MnFeB2 [I41md] | r2SCAN (remark: the magnetic order is undecided) | net spin moment: 1.04 μB per atom [expt.: MnFeB2 (alloy, Pnma): saturation moment per atom 0.6816 μB (magnetometry)]
Ti3Ge (titanium germanide) [Pm-3m] | r2SCAN | net spin moment: 0.00 μB per atom
Sc6Al2O (scandium aluminum oxide) [Fm-3m] | r2SCAN (remark: the magnetic order is undecided) | net spin moment: 0.00 μB per atom
Th2Ti2Cu2O [I4/mmm] | r2SCAN (remark: the magnetic order is undecided) | net spin moment: 0.04 μB per atom
Ti8Ga4N [P63/mmc] | r2SCAN | net spin moment: 0.00 μB per atom
Y3Pa4C10 (yttrium protactinium carbide) [I4/mmm] | r2SCAN | net spin moment: 0.00 μB per atom
W2Co3Ge (tungsten cobalt germanide) [P63/mmc] | r2SCAN | net spin moment: 0.00 μB per atom
Ti2Ni8IrPtAl4 [Pmmm] | r2SCAN | net spin moment: 0.00 μB per atom
V5CoSi2 (vanadium cobalt silicide) [P-4m2] | r2SCAN | net spin moment: 0.00 μB per atom
Ca2SnN (calcium tin nitride) [Cmcm] | r2SCAN | net spin moment: 0.00 μB per atom
ordered In0.5Ga1.5O3 [P-1] | r2SCAN | net spin moment: 0.00 μB per atom
TeO3 [Pnnm] | r²SCAN+rVV10 | net spin moment: 0.00 μB per atom